Computed values

At the PET-MAD-S 1.6 (machine-learned potential) level, CsSbH (C2/m) shows a lowest ω_opt(Γ) (< 0 if imaginary) of 37.02 1/cm.
At the r²SCAN level, WAg (Pm-3m) (at 9 GPa) (remark: without LO-TO splitting) shows a highest optical phonon frequency at Γ of 173 1/cm.
At the PET-MAD-S 1.6 (machine-learned potential) level, ordered Sn₃.₅Ge₂.₅Pb (Cm) shows a bulk modulus B0 of 45 GPa.
According to GGA-PBEsol, SiC (P3m1) (-2% biaxial strain in the (11-20) plane) has a computed Eg of 1.37 eV. As measured, unstrained SiC (4H polytype, P63mc) has a band gap of 3.26 eV.
At the LDA level, Co₃NiSi₄Ta₂ (P-4m2) (remark: doubtful) shows a D(E) averaged from about 0.2 eV below to about 0.2 eV above EF of 0.569 states/eV per atom, a VRH shear modulus G of 108.4 GPa, a Hill-averaged Young's modulus of 282.7 GPa, a C11 of 351.8 GPa, a C12 of 180.3 GPa and a C13 of 177.2 GPa.
According to HSE, C₁₄H₂₄N₂NiO₁₅P₄ (C2/c) (+2% biaxial strain in the (001) plane) has a largest local spin magnetic moment μ_spin of 1.743 μB.
According to r²SCAN, Ag₂O₇Te₂ (Imma) (-0.75% biaxial strain in the (001) plane) has a total energy per atom referenced to zero strain of 1.108 meV per atom and an average in-plane normal stress (+ tensile, − compressive) of -1.716 GPa.
According to r²SCAN, ordered Ba₀.₅Sr₀.₅Nb₂O₆ (P2/m) (remark: doubtful) has a harmonic average of the effective mass of holes over crystal directions of 1.787 mₑ.
At the GGA-PBEsol level, HfK₂O₆Po (Fm-3m) shows a me* of 0.34 mₑ.
At the MACE-MPA-0 (machine-learned potential) level, Ru₈W (I4/mmm) shows a heat of formation of 0.09 eV/atom.
According to SevenNet-0 (machine-learned potential), CoNi₂Si₂ (I4/mmm) (remark: without LO-TO splitting) has a highest optical phonon frequency at Γ of 598 1/cm.
According to GGA-PBEsol, WCo4Rh4 (Cm) (+1% biaxial strain in the (100) plane) has a longest Rh–neighbour distance in the first coordination sphere of 2.695 angstrom and an ε⊥ (normal to the (100) plane) of -0.615 %.